Simulation summary

When Bi₂O₂S in P3̄m1, trigonal (+1% biaxial strain in the (0001) plane) is calculated with PET-OMat-S (machine-learned potential), the atomic volume is 19.0 Å³/atom.

We ran r²SCAN on MoPtNi2 in I-4m2 and found that its atomic volume is 12.8 Å³/atom.

We ran PET-OMat-S+D3(BJ) (machine-learned potential) on AgHSe in Aem2, orthorhombic and found that its atomic volume is 19.6 Å³/atom.

When Br₃F in Cmc2₁, orthorhombic (at 2 GPa) is calculated with r2SCAN+D4, the atomic volume is 24.4 Å³/atom.

We ran GGA-PBEsol on RbKCl₂ in Fm3̄m, cubic and found that its atomic volume is 27.8 Å³/atom.

We ran HISS on Rb₂TeO₃ in P321, trigonal (+1.5% biaxial strain in the (0001) plane) and found that its atomic volume is 23.5 Å³/atom. Measurements on unstrained Rb2TeO3 (C2/m) find a volume of 22.73 Å³/atom (diffraction).

We ran r2SCAN+D3(BJ) on Hf₂ZrTiSe₈ in P3m1, trigonal and found that its atomic volume is 24.5 Å³/atom.

When AlSn2GeC3N in Pm is calculated with PET-OMat-S (machine-learned potential), the atomic volume is 13.9 Å³/atom.

When TiV₂CN₂ in P3̄m1, trigonal is calculated with HSE, the atomic volume is 8.8 Å³/atom.

We ran MACE-MPA-0 (machine-learned potential) on CaF2-type FeSi₂ (-0.5% biaxial strain in the (111) plane) and found that its atomic volume is 13.0 Å³/atom. As measured, unstrained FeSi2 (P4/mmm) has a volume of 12.47 Å³/atom (diffraction).

We ran PET-OMat-S (machine-learned potential) on Hf₂TaWSi₂ in P4̄m2, tetragonal and found that its atomic volume is 17.5 Å³/atom.

When γ-CuTi-type TiAg (+2.4% uniaxial strain along [110]) is calculated with HSE, the atomic volume is 17.4 Å³/atom. Measurements on unstrained TiAg (P4/mmm) find a volume of 17.17 Å³/atom (diffraction).

We ran GGA-PBEsol on NbMo in Cmm2 and found that its atomic volume is 16.3 Å³/atom.

We ran r²SCAN on Sr₂PbO₄ in Cmce, orthorhombic and found that its atomic volume is 16.1 Å³/atom. As measured, Sr2PbO4 (Pbam) has a volume of 15.47 Å³/atom (diffraction).

We ran GFN1-xTB (tight binding) on w-BN in P63mc (-1.2% uniaxial strain along [11-20]) and found that its atomic volume is 5.9 Å³/atom. Experiment gives unstrained BN (F-43m) a volume of 5.91 Å³/atom (diffraction).

When CrMo₄ in R3̄m, rhombohedral is calculated with AM05, the atomic volume is 14.5 Å³/atom.

When L12 NbIr₃ (+0.75% biaxial strain in the (001) plane) is calculated with SCAN, the atomic volume is 14.4 Å³/atom. Experiment gives unstrained NbIr3 (Pm-3m) a volume of 14.72 Å³/atom (diffraction).

When Mn₂FePb in P4/mmm, tetragonal is calculated with mBEEF (remark: doubtful), the atomic volume is 16.9 Å³/atom.

We ran GGA-PBEsol on TiRh₂ in Cmmm, orthorhombic (+1% biaxial strain in the (001) plane) and found that its atomic volume is 14.1 Å³/atom.

When rock-salt CdS in Fm3̄m, cubic is calculated with HISS, the atomic volume is 20.0 Å³/atom. Experiment gives CdS (F-43m) a volume of 24.81 Å³/atom (diffraction).

When Cd₂Hg₂STe₃ in P3m1, trigonal is calculated with vdW-DF3-opt1, the atomic volume is 32.2 Å³/atom.

We ran MACE-MPA-0 (machine-learned potential) on CaPtPb2O6 in Cmmm and found that its atomic volume is 14.9 Å³/atom.

We ran GGA-PBEsol on BaMgCu2P2 in P-3m1 (+1% biaxial strain in the (11-20) plane) and found that its atomic volume is 18.4 Å³/atom.

When TaTiSi in I4/mmm, tetragonal is calculated with r2SCAN+rVV10, the atomic volume is 15.4 Å³/atom.